cubic SrF2 (space group Fm-3m), -1% biaxial strain in the (110) plane
functional: PBEsol
volume per atom: 16 Å³/atom
lab value: unstrained SrF2 (Fm-3m): volume = 16.26 Å³/atom (diffraction)

orthorhombic MoCr3O8 (space group Cmmm)
functional: PBE
volume per atom: 10 Å³/atom

trigonal Mg2CuPAs (space group P3m1)
functional: PET-OMAD-S (machine-learned potential)
volume per atom: 18 Å³/atom

monoclinic Sn2Pb3Si3 (space group Pm), -0.8% equibiaxial strain in (001)
functional: PBE
volume per atom: 32 Å³/atom

Sr3MnO4F (space group Cc)
functional: PBE+U
volume per atom: 15 Å³/atom

trigonal ordered In0.25Ga0.75Se0.25S0.75 (space group P3m1), -2% [0001] uniaxial strain
functional: PBE+D3(BJ)
volume per atom: 23 Å³/atom

monoclinic WMo2N3 (space group C2/m), +1.2% [001] uniaxial strain
functional: SevenNet-0 (machine-learned potential)
volume per atom: 10 Å³/atom

orthorhombic NbWV2Ge8 (space group Pmmm)
functional: AM05
volume per atom: 15 Å³/atom

Mo2P (space group I41/amd)
functional: PBE
volume per atom: 16 Å³/atom

tetragonal PrBiSe2Cl2 (space group P4mm)
functional: PBE+D3(BJ)
volume per atom: 24 Å³/atom

double perovskite Ba2NiMoO6
functional: PBEsol
volume per atom: 13 Å³/atom
lab value: volume = 13.03 Å³/atom (diffraction)

marcasite iron(II) disulfide (space group Pnnm), +1.6% [001] uniaxial strain
functional: PET-OMat-S (machine-learned potential)
volume per atom: 14 Å³/atom
lab value: unstrained FeS2 (Pnnm): volume = 13.61 Å³/atom (diffraction)